Formula	Symmetry	Method	Remark	Formation energy [eV per atom]	observed
rhombohedral Rb₂SrSe₂O₈	R3̄m	hybrid DFT (HSE06)	-	-1.60	-
triclinic K₃NaH₄S₄	P1	PET-OMAD-S (machine-learned potential)	-	-0.73	-
Ti8Ta	I4/mmm	DFT-PBEsol	-	0.07	-
monoclinic Ta-Ti-Sn-Pb compound Ta₄Ti₂SnPb	C2	SevenNet-0 (machine-learned potential)	-	-0.01	-
orthorhombic ordered Ta₁.₅Nb₀.₅Ru	Amm2	hybrid DFT (HSE06)	-	-0.41	-
orthorhombic Ir-Sn-Pb compound IrSn₂Pb₂	Pnc2	LAK	-	0.01	-
Cs4IrS2O2	P-1	DFT-PBEsol	-	-1.01	-
monoclinic Zr₄NiPtGe₂Si₂	Cm	r²SCAN+rVV10	-	-1.00	-
VMoB2	Pmc21	DFT (r2SCAN)	-	-0.72	-
A15 W3Si	Pm-3n	MS2	-	-0.03	-
monoclinic USeO₅	P2₁/m	rVV10	-	-2.21	formation enthalpy -2.251 eV/atom (298.15 K, National Bureau of Standards evaluation of thermochemical measurements)
AlB2-type uranium disilicide	-	SevenNet-0 (machine-learned potential)	-	-0.38	USi2 (I41/amd): formation enthalpy -128.1 kJ/mol (tellurium reaction calorimetry)
hexagonal Sc-Ni-Zn compound Sc₂Ni₃Zn	P6₃/mmc	r²SCAN+rVV10	-	-0.49	-
orthorhombic antimony oxysulfide	Cmc2₁	rSCAN	doubtful: it includes the strain energy of another functional's geometry	-0.60	-
orthorhombic strontium zinc oxide	Pnma	DFT-PBEsol	-	-2.18	-
MgZn5Ge3O12	P1	DFT (r2SCAN)	-	-1.87	-
rhombohedral lithium hafnium chloride	R3̄	r²SCAN+D3(BJ)	-	-2.18	-
orthorhombic Au-Ag-Bi-In compound Au₃Ag₂BiIn₂	Fmmm	hybrid DFT (HSE06)	-	-0.04	-
tetragonal Rh-Pt compound Rh₅Pt₂	I4/mmm	BLYP	doubtful: it includes the strain energy of another functional's geometry	0.06	-
monoclinic Sr₃CaPd₄Cu₂Ge₆	Cm	PET-OMat-S (machine-learned potential)	-	-0.60	-
hexagonal CaSb (calcium antimonide)	P6₃/mmc	BEEF-vdW	-	-0.91	-
Pd2AgAuSb8	I4/mmm	hybrid DFT (HSE06)	doubtful: it includes the strain energy of another functional's geometry	-0.10	-
Zr2MoGe2	P4/mbm	PET-OMat-S (machine-learned potential)	-	-0.67	-
rhombohedral bismuth indate	R3c	DFT (LDA)	doubtful: it includes the strain energy of another functional's geometry	-1.50	-
monoclinic Zr-Ti-Cu-Ag compound Zr₄Ti₄Cu₃Ag	Cm	DFT-PBEsol	-	-0.10	-
tetragonal TiAlPt₁₀P₂ (titanium aluminum platinum phosphide)	I4/mmm	DFT-PBEsol	-	-0.68	-
tetragonal ordered IrIn₀.₅Ga₀.₅	P4/mmm	OFR2	doubtful: it includes the strain energy of another functional's geometry	-0.28	-
monoclinic Sr-Pt-In compound Sr₂Pt₂In	C2/c	DFT (r2SCAN)	-	-0.92	-
monoclinic H₂V₂O₅	C2/m	MS0	doubtful: it includes the strain energy of another functional's geometry	-2.07	-
ScPdP	Pnma	vdW-DF-C09	doubtful: it includes the strain energy of another functional's geometry	-1.33	-
hexagonal Fe-Sn compound Fe₃Sn	P6₃/mmc	DFT (r2SCAN)	doubtful: it includes the strain energy of another functional's geometry	0.08	-
monoclinic InGa₂TeSSe	Cm	r²SCAN+D3(BJ)	-	-0.57	-